First-principles data

1. SnSiO4 (space group Cmmm), (010) surface, 15.9 Å film: DFT (PBE) CBM depth below vacuum 5.33 eV
2. KO3Cl (space group Pnma, No. 62), (100) face, thickness t = 6.9 Å: HSE06@PBE CBM depth below vacuum 0.78 eV
3. MoSeTe (space group P63mc, No. 186), 2D slab, 1L nanosheet: rev-vdW-DF2 (remark: doubtful) CBM depth below vacuum 4.39 eV
4. PbI2 (space group P63mc), sheet, 4 layers: RPBE+D3 CBM depth below vacuum 3.41 eV
5. Sc2InN3 (space group P-3m1, No. 164), (10-10) face, thickness t = 11.2 Å: DFT (PBE) CBM depth below vacuum 3.41 eV
6. Bi2Sb2SeTe5 (space group Pm), sheet, 2 layers: r2SCAN+D3(BJ) (remark: doubtful) CBM depth below vacuum 4.52 eV
7. PAsO4, F_O center (site 1 of 3) in a sheet, 1 out of 16: HSE06@PBE (remark: doubtful) CBM depth below vacuum 3.90 eV
8. ordered In0.5Ga0.5As0.5P0.5 (space group P3m1, No. 156), (11-20) face, thickness t = 6.2 Å: r2SCAN+D4 CBM depth below vacuum 4.31 eV
9. ordered AlP0.5As0.5 (space group Pmn21, No. 31), (100) face, thickness t = 9.9 Å: rSCAN CBM depth below vacuum 4.68 eV
10. wurtzite indium(III) phosphide, (10-10) face, thickness t = 14.6 Å: revPBE CBM depth below vacuum 4.16 eV [measured: InP (zinc blende, F-43m): electron affinity = 4.38 eV (300 K)]
11. ordered In0.5Ga0.25Al0.25As0.75P0.25 (space group Cm, No. 8), (010) face, thickness t = 8.2 Å: DFT (PBEsol) CBM depth below vacuum 4.05 eV
12. perovskite barium zirconium sulfide (space group Pnma, No. 62), (001) face, thickness t = 6.9 Å: DFT (PBE) CBM depth below vacuum 4.27 eV
13. ordered SnPtSe1.5S2.5, 2D slab: HSEsol (remark: doubtful) CBM depth below vacuum 4.61 eV
14. Ga2AlAs3 (space group Imm2, No. 44), (010) face, thickness t = 6.0 Å: PBE+rVV10L CBM depth below vacuum 5.00 eV
15. ordered Ge0.75Si0.25 (space group R3m, No. 160), (11-20) face, slab thickness 9.9 Å, H-passivated: MS2 CBM depth below vacuum 3.34 eV
16. Sc2BiSbSe4Te2 (space group Cm, No. 8), 2D slab, 1L nanosheet: LAK (remark: doubtful) CBM depth below vacuum 2.91 eV
17. cesium monoxide (Cs2O), slab model of the (11-20) surface, thickness t ≈ 8 Å: PBE+D3(BJ) CBM depth below vacuum 1.43 eV
18. ordered W0.5Mo0.5STe, 2D slab: revPBE (remark: doubtful) CBM depth below vacuum 4.67 eV
19. CsTlClI (space group P4mm), (110) surface, 14.1 Å film: HSE06@PBE CBM depth below vacuum 1.82 eV
20. alpha-stannous oxide, 2D slab, 3 monolayers: MS2 CBM depth below vacuum 4.10 eV [measured: SnO (P4/nmm): electron affinity = 3.8 eV (printed film about 4 nm thick, UPS)]
21. disilicon dinitride oxide (Si2N2O) (space group Cmc21, No. 36), (110) face, thickness t = 18.9 Å: HSE06@PBE CBM depth below vacuum 2.38 eV
22. Cr3AlO4Cl4, neutral O vacancy (next to 4 Cr) in a sheet, 24-atom cell: DFT (PBE) (remark: doubtful) CBM depth below vacuum 5.00 eV
23. ordered PtS0.5Se1.5 (space group Pm, No. 6), 2D slab, 2 monolayers: DFT (PBE) (remark: doubtful) CBM depth below vacuum 4.96 eV
24. gamma-InSe (space group R3m), sheet, 2 layers: PBE+D3 CBM depth below vacuum 4.69 eV [measured: InSe (layered, R3m): electron affinity = 4.45 eV (few layers)]